crystal	symmetry	system	method	remark	cell volume per atom [Å³/atom]	experiment
Pt2Se3Te	P3m1	-1.6% biaxial strain in the (0001) plane	rev-vdW-DF2	-	21.6	-
rocksalt yttrium antimonide	-	-	DFT-r2SCAN	-	30.0	volume 29.28 Å³/atom (diffraction)
TaMoN	I-4m2	-	DFT-r2SCAN	-	12.6	TaMoN (P4/nmm): volume 12.34 Å³/atom (diffraction)
antimony	Pm-3m, No. 221	-	DFT-r2SCAN	doubtful: the k-mesh, or the interpolation on it, may be too coarse	29.6	volume 31.55 Å³/atom (diffraction)
CoAg2Al5	P-3m1	-0.8% uniaxial strain along [0001]	EAM (force field)	doubtful: it relaxed to a cell whose proportions differ from the given one's by over 8%	16.0	-
CoPdSi2	P21, No. 4	-	MACE-MPA-0 (machine-learned potential)	-	12.4	-
SmCoGa4	Cmcm	-	DFT-PBE	-	17.6	volume 17.32 Å³/atom (293 K, diffraction)
CaCu2O2	I41/amd, No. 141	-1.6% [110] uniaxial strain	DFT-r2SCAN	-	13.0	-
CrMnTe2	Pnnm, No. 58	biaxially strained by +0.75% in the (001) plane	PET-OMat-S (machine-learned potential)	-	23.4	-
MgZn2O3	P3m1, No. 156	biaxially strained by -1.5% in the (10-10) plane	PET-OMat-S+D3(BJ) (machine-learned potential)	-	11.9	-
L10 FePt	P4/mmm	at 5 GPa	DFT-PBE	-	13.7	FePt (P4/mmm) at ambient pressure: volume 13.80 Å³/atom (diffraction)
PbGe	I-4m2	-	DFT-PBE	-	26.4	-